First-principles data

[HSE06 hybrid DFT] tetragonal InMg2NaSe4 in I-42m, No. 121: average volume per atom = 28 A^3/atom
[RPA@r²SCAN] cubic SrCl2 (remark: doubtful: it includes the strain energy of another functional's geometry): ΔE_f = -2.9 eV/atom [experiment: formation enthalpy -829 kJ/mol (298 K)]
[r²SCAN+rVV10] trigonal ordered HfS0.4Se1.2Te0.4 in P3m1, No. 156 (remark: without LO-TO splitting): maximum zone-center phonon frequency (no LO-TO splitting) = 305 cm^-1
[SCAN0] SnHgS2 in R-3m: calculated direct band gap = 1.953 eV
[r2SCAN meta-GGA] orthorhombic ZnSiO3 in Amm2, No. 38: average volume per atom = 13 A^3/atom [experiment: ZnSiO3 (C2/c): volume 11.05 Å³/atom (diffraction)]
[DFT-LDA] SrAlPt2Sn in I-4m2: average volume per atom = 21 A^3/atom
[r2SCAN meta-GGA] monoclinic SnCdS2 in C2/m, No. 12: average volume per atom = 22 A^3/atom
[DFT (PBEsol)] triclinic ScPOTeSe2 in P1, No. 1: electron effective mass m* = 0.84 m_e
[OFR2] orthorhombic Ni2MgP2 in Fmmm, No. 69: electronic DOS in a window of about ±0.4 eV centered on the Fermi energy = 0.425 states/eV per atom
[HISS] tetragonal Ga2Sr3O6 in I4/mmm, No. 139: average volume per atom = 13 A^3/atom
[vdW-DF2] trigonal Zn2Au2LaMg in P-3m1, No. 164: average volume per atom = 23 A^3/atom
[PBEsol+U] tetragonal ZnPrLaCa in I4/mmm, No. 139: calculated energy gap = 0.0 eV
[r²SCAN+D3(BJ)-ATM] orthorhombic AuFrSe in Cmcm, No. 63, on the lattice of FrAuS: calculated energy gap = 1.6 eV
[MACE-MPA-0 (machine-learned potential)] paramontroseite VO2, -2% biaxial strain in the (001) plane (remark: without LO-TO splitting): maximum zone-center phonon frequency (no LO-TO splitting) = 685 cm^-1 [experiment: unstrained VO2 (low-temperature phase, P21/c): highest zone-centre phonon 710 cm⁻¹ (infrared-active, E perpendicular to a_m, infrared spectroscopy)]
[PET-OMat-S (machine-learned potential)] monoclinic ordered AgGaS1.5Te0.5 in C2, No. 5: incompressibility = 52 GPa
[OFR2] trigonal Fe2SrO6 in P-31m, No. 162 (remark: not the ground state): average volume per atom = 12 A^3/atom
[r2SCAN meta-GGA] orthorhombic Rh2MgCaN2 in Fmmm, No. 69: density = 5.726 g/cc, mean nearest-neighbour distance = 2.031 angstrom, unit cell dimension a = 7.470 angstrom, cell parameter along the b axis = 7.478 angstrom, lattice parameter c = 12.38 angstrom, average distance from Ca to its 4 nearest neighbors = 2.501 angstrom
[DFT (PBEsol)] orthorhombic AlGa2AsSb2 in Imm2, No. 44 (remark: without LO-TO splitting): maximum zone-center phonon frequency (no LO-TO splitting) = 324 cm^-1
[r2SCAN meta-GGA] wurtz-stannite CdAg2SiS4: electron effective mass m* = 0.22 m_e
[r²SCANh] K2MgCdBi2 in P-4m2: calculated direct band gap = 0.735 eV
[PET-OMAD-S (machine-learned potential)] orthorhombic Mo3TaTi2 in Cmmm, No. 65, -1% uniaxial strain along [100]: lowest optical-branch frequency at the BZ center (negative for an imaginary mode) = 112.5 cm^-1
[HSE06 hybrid DFT] monoclinic GaSb3Se3Te3 in Pm, No. 6 (remark: doubtful: the gap is so narrow that the bands may be crossed or inverted): calculated direct band gap = 0.680 eV
[r2SCAN meta-GGA] rhombohedral LiGeAs in R3m, No. 160: unit cell dimension a = 3.744 angstrom, lattice parameter c = 15.13 angstrom, density = 4.191 g/cc, mean nearest-neighbour distance = 2.608 angstrom, average distance from As to its 6 nearest neighbors = 2.660 angstrom
[HISS] CrMnAl in I4mm: lowest optical-branch frequency at the BZ center (negative for an imaginary mode) = 257.8 cm^-1